Calculated properties

Crystal; Symmetry; System; Theory; Remark; Result; measured
hexagonal SrLa; P-6m2; -; r2SCAN; -; calculated band gap 0.00 eV; -
In2Se5S; P1; -; rVV10; -; energy of formation -0.27 eV per atom; -
monoclinic PoSe2; C2/m; -; RPA@r2SCAN; -; energy of formation -0.07 eV per atom; -
tetragonal K2CdSiSe4; I-42m; using the K2CdSiTe4 cell parameters; PBEsol; -; lowest optical phonon at the zone centre (negative if imaginary) 12.13 cm⁻¹; -
cubic NaLi2P; Fm-3m; -; GW (G₀W₀@HSE06); -; calculated band gap 2.80 eV; -
tetragonal Zr8In; I4/mmm; -; r2SCAN; without LO-TO splitting; top optical phonon 181 cm⁻¹; -
Rb2NaAuO; P4/mmm; on the lattice of K2NaAuO; r2SCAN+D3(BJ); -; calculated smallest direct gap 0.734 eV; -
Hg6S2Te3Se; P1; -; r2SCAN; -; energy of formation -0.20 eV per atom; -
Cu5Ge; Cmmm; -; r2SCAN; -; lowest optical phonon at the zone centre (negative if imaginary) 130.7 cm⁻¹; -
monoclinic Ga2SeS; Cm; -; r2SCAN+D3(BJ); -; volume 23.2 Å³ per atom; -
tetragonal La2BiO2; I4/mmm; -; PBEsol; -; volume 22.9 Å³ per atom; -
monoclinic NaSr2LaTe4; P2/m; -; PBEsol; doubtful; "mean electronic relative permittivity 6.988; long-wavelength refractive index (mean over directions) 2.643"; -
tetragonal ZrMnPt; P4/nmm; -; PET-OMat-S (machine-learned potential); not the ground state; energy of formation -0.43 eV per atom; -
monoclinic In3Ga2Bi2; C2/m; -; r2SCAN; doubtful: it relaxed to a cell whose proportions differ from the given one's by over 8%; lowest optical phonon at the zone centre (negative if imaginary) 17.77 cm⁻¹; -
tetragonal europium dicarbide (EuC2); I4/mmm; -; HISS; -; volume 18.4 Å³ per atom; EuC2 (C2/c): volume 18.70 Å³/atom (298 K, diffraction)
orthorhombic AgAuIn2; Amm2; -; optB88-vdW; -; calculated band gap 0.00 eV; -